First-principles data

MS2 run on cubic Lu2O3 finished: bulk modulus B0 = 161 GPa [measured: bulk modulus 144 GPa (powder, equation of state)]
r2SCAN+D3 run on AlCTa2 MAX phase (P6_3/mmc, No. 194) finished: bulk modulus B0 = 214 GPa [measured: bulk modulus 251 GPa (by compression in a diamond-anvil cell)]